{"formula": "beta-MnB", "xc": "TM", "total magnetic moment per atom [μB/atom]": 0.96, "experimental value": "saturation moment per atom = 0.96 μB"}
{"formula": "CaMg₂ZnBi₂N₆", "sg": "P1", "xc": "DFT-HSE06", "remark": "doubtful: it includes the strain energy of another functional's geometry", "energy relative to the composition-weighted average of CaMg₃Bi₂N₆ and CaZn₃Bi₂N₆ in their P1 forms [meV/atom]": 2.355}
{"formula": "BaSr₂CaTe₄", "sg": "Cmmm", "xc": "PBEsol+D3(BJ)-ATM", "atomic volume [Å^3/atom]": 34.6}
{"formula": "NbV₂B₆", "sg": "P6/mmm", "xc": "PET-OMAD-S (machine-learned potential)", "shear modulus (VRH average) [GPa]": 197.8, "Hill Young's modulus EH [GPa]": 471.1, "C11 [GPa]": 565.9, "C12 [GPa]": 93.06, "C13 [GPa]": 161.8, "C33 [GPa]": 352.2}
{"formula": "In3Ga3As2P4", "sg": "Pmm2", "xc": "DFT-PBEsol", "K0 [GPa]": 70}
{"formula": "RuAl", "sg": "P4/mmm", "xc": "DFT-PBEsol", "K0 [GPa]": 221, "experimental value": "RuAl (Pm-3m): bulk modulus = 208 GPa (polycrystal, experimental column of Table 8)"}
{"formula": "La₄SnGe₃", "sg": "Cm", "xc": "BEEF-vdW", "remark": "doubtful: it includes the strain energy of another functional's geometry", "ΔHf [eV/atom]": -0.79}
{"formula": "Mo₂SiGe", "sg": "Amm2", "xc": "DFT-r2SCAN", "ΔHf [eV/atom]": -0.11}
{"formula": "In₂SnTe₅", "sg": "P1", "xc": "DFT-PBEsol", "density [g/cc]": 5.458, "average nearest-neighbor distance [Å]": 2.816, "lattice parameter a [Å]": 6.821, "cell length b [Å]": 7.242, "lattice parameter c [Å]": 7.274, "mean Te–neighbor distance (2 nearest neighbors) [Å]": 2.832}
{"formula": "Ba2MnO2Cl2", "sg": "I4/mmm", "case": "on the lattice of Sr2MnO2Cl2", "xc": "DFT (LDA)", "N(E) within ~0.2 eV of EF [states/eV per atom]": 0.323, "DOS spin polarization near EF [%]": -73.33, "largest on-site spin moment [Bohr magnetons]": 3.949}
{"formula": "LiMgAgTe₂", "sg": "I-4m2", "xc": "DFT-PBEsol", "ΔHf [eV/atom]": -0.50}
{"formula": "TaTiWMo", "sg": "P4mm", "xc": "DFT (LDA)", "ΔHf [eV/atom]": -0.07}
{"formula": "Sc3GaN4", "sg": "I4/mmm", "case": "at 7.5 GPa", "xc": "DFT-PBEsol", "atomic volume [Å^3/atom]": 10.4}
{"formula": "zinc-blende BeSe", "case": "-0.5% biaxial strain in the (001) plane", "xc": "DFT (LDA)", "E(ε) − E(0) [meV/atom]": 0.384, "average of the two in-plane principal stresses (tension taken as positive) [GPa]": -0.755}
{"formula": "MnFe3", "sg": "Pm-3m", "xc": "DFT-HSE06", "N(E) within ~0.2 eV of EF [states/eV per atom]": 0.645, "DOS spin polarization near EF [%]": -66.66, "largest on-site spin moment [Bohr magnetons]": 3.910}
{"formula": "RbMgN₃O₆", "sg": "R3", "xc": "DFT-r2SCAN", "density [g/cc]": 2.974, "average nearest-neighbor distance [Å]": 1.488, "lattice parameter a [Å]": 7.375, "lattice parameter c [Å]": 8.814, "mean bond length between the Rb site and its 12 nearest neighbours [Å]": 3.021}
{"formula": "Na₃Ag₂AuCl₆", "sg": "C2/m", "xc": "DFT (LDA)", "remark": "doubtful: it includes the strain energy of another functional's geometry", "ΔHf [eV/atom]": -1.10}
{"formula": "Ga₂Si₄O₁₁", "sg": "P-1", "xc": "r2SCAN+D3(BJ)", "ΔHf [eV/atom]": -2.69}
{"formula": "Mg2La2Pd", "sg": "I4/mmm", "case": "+3% biaxial strain in the (001) plane, other dimensions held", "xc": "PET-MAD-S 1.6 (machine-learned potential)", "remark": "without LO-TO splitting", "highest-frequency Γ mode without LO–TO splitting [cm^-1]": 198}
{"formula": "LiBeP", "sg": "P4/nmm", "case": "-0.75% uniaxial strain along [001]", "xc": "PET-OMAD-S (machine-learned potential)", "E(ε) − E(0) [meV/atom]": 0.292, "uniaxial stress (tension positive) [GPa]": -0.949}
{"formula": "Mg4HgZnO6", "sg": "C2/m", "xc": "SevenNet-0+D3(BJ) (machine-learned potential)", "atomic volume [Å^3/atom]": 10.4}
{"formula": "VWTaO6", "sg": "P42nm", "xc": "DFT-HSE06", "remark": "not the ground state", "total magnetic moment per atom [μB/atom]": 0.22}
{"formula": "Cu₃SeF₂", "sg": "Immm", "case": "on the lattice of Ag3SeF2", "xc": "SevenNet-0 (machine-learned potential)", "remark": "doubtful: it relaxed to a cell whose proportions differ from the given one's by over 8%; without LO-TO splitting", "highest-frequency Γ mode without LO–TO splitting [cm^-1]": 271}
{"formula": "KRbAg₂ZrTe₄", "sg": "P2", "xc": "DFT-HSE06", "atomic volume [Å^3/atom]": 35.5}
{"formula": "YRhIn2", "sg": "Cmcm", "case": "+0.8% biaxial strain in the (100) plane", "xc": "DFT-HSE06", "frequency of the lowest Γ-point optical mode (negative values denote imaginary frequencies) [cm^-1]": 82.19}
{"formula": "Hf₂TaSe₄Te₂", "sg": "P3m1", "xc": "rVV10", "ΔHf [eV/atom]": -0.90}
{"formula": "NiO", "sg": "Cmcm", "xc": "PBEsol+DMFT", "largest paramagnetic-state d-shell local moment at long times [Bohr magnetons]": 1.875, "max. d-shell μ_inst [Bohr magnetons]": 1.907}
{"formula": "galena (PbS)", "sg": "Fm-3m", "case": "+0.5% uniaxial strain along [110]", "xc": "DFT-HSE06", "frequency of the lowest Γ-point optical mode (negative values denote imaginary frequencies) [cm^-1]": 25.15}
{"formula": "Al₄P₂AsSb", "sg": "Amm2", "xc": "rSCAN", "atomic volume [Å^3/atom]": 23.1}
{"formula": "Ta₅Co", "sg": "P2/m", "xc": "MACE-MPA-0 (machine-learned potential)", "atomic volume [Å^3/atom]": 16.9}
{"formula": "CaLaAgGa", "sg": "F-43m", "case": "on the lattice of CaLaCuGa", "xc": "DFT-r2SCAN", "N(E) within ~0.2 eV of EF [states/eV per atom]": 0.598, "mean magnitude of the group velocity on the Fermi surface [10⁵ m/s]": 4.738}
{"formula": "SnSTe", "sg": "I2₁2₁2₁", "case": "-1% uniaxial strain along [100]", "xc": "SevenNet-l3i5+D3(BJ) (machine-learned potential)", "remark": "doubtful: it relaxed to a cell whose proportions differ from the given one's by over 8%", "E(ε) − E(0) [meV/atom]": 0.176, "uniaxial stress (tension positive) [GPa]": -0.170}